## YIn2AlO6 (space group R3)
SevenNet-l3i5 (machine-learned potential) results
remark: without LO-TO splitting
highest phonon wavenumber at q = 0 (without LO–TO splitting): 626 cm^-1

## Pb2ZrTiO6 (space group Pmm2), (001)-plane biaxial strain: +1%, cell clamped out of plane
HSE06 results
calculated Eg: 3.43 eV

## Ga3Al2N5 (space group Imm2)
HSE06@PBE results
calculated lowest direct band-gap energy E_dir: 3.923 eV
experimental value: Al0.4Ga0.6N (alloy, wurtzite, P63mc): band gap 4.22 eV (film, 295 K, optical transmission)

## brookite (TiO2)
SevenNet-0 (machine-learned potential) results
min. optical phonon freq. at Γ (imag. as negative): 100.8 cm^-1

## SnZnSSe (space group P-6m2)
HSEsol results
calculated lowest direct band-gap energy E_dir: 1.587 eV

## NbW3O8 (space group C222)
PBEsol results
mean atomic volume: 10.9 Å³/atom

## V2MnFe (space group P4/mmm)
r2SCAN results
remark: doubtful: it includes the strain energy of another functional's geometry
formation energy from the elements: -0.07 eV atom⁻¹

## LaSc2BiO6 (space group R3)
r²SCAN+D3(BJ)-ATM results
effective mass of electrons: 0.67 m_0

## Au2CuSn3 (space group Cmc21)
PET-OMAD-S (machine-learned potential) results
min. optical phonon freq. at Γ (imag. as negative): 28.81 cm^-1

## ScNbSn4 (space group F222), +2% biaxial strain in the (010) plane
revPBE results
D(E) averaged from about 0.2 eV below to about 0.2 eV above EF: 0.520 states/eV per atom
ΔE vs. the undeformed cell: 12.15 meV per atom
average in-plane stress (σxx + σyy)/2 (tensile > 0): 3.835 GPa

## SnSi3Ge4 (space group P-4m2), -0.8% uniaxial strain along [001]
r2SCAN results
remark: without LO-TO splitting
highest phonon wavenumber at q = 0 (without LO–TO splitting): 399 cm^-1

## Hf2CN (space group R-3m)
LDA+SOC results
D(E) averaged from about 0.2 eV below to about 0.2 eV above EF: 0.230 states/eV per atom
average band velocity magnitude at EF: 8.839 10⁵ m/s

## YNbO4 (space group P21), +0.75% [001] uniaxial strain
MACE-MPA-0 (machine-learned potential) results
mean atomic volume: 12.6 Å³/atom
experimental value: unstrained YNbO4 (C2/c): volume 12.22 Å³/atom (diffraction)

## PtPdAu6 (space group P4/mmm)
PBE results
formation energy from the elements: -0.02 eV atom⁻¹

## Co4NiSi10 (space group C2/m)
optB88-vdW results
calculated Eg: 0.00 eV

## CuPt-ordered In2SbAs
PET-OMat-S (machine-learned potential) results
energy difference ΔE with respect to the P-4m2 ordered configuration: 3.677 meV per atom